Simulation summary

When TaTiV2Pd12 in I4/mmm, tetragonal is calculated with MACE-MPA-0 (machine-learned potential), the shear modulus (Hill average) is 98.49 GPa, the Young's modulus (Hill average) is 251.3 GPa, the elastic constant C11 is 331.2 GPa, the elastic constant C12 is 94.39 GPa, the elastic constant C13 is 136.9 GPa and the elastic constant C33 is 280.5 GPa.
We ran MACE-MPA-0 (machine-learned potential) on BaFe4O7 in P63/m (remark: not the ground state) and found that its volume is 14.1 Å³ per atom. In the lab, it shows a volume of 13.27 Å³/atom (diffraction).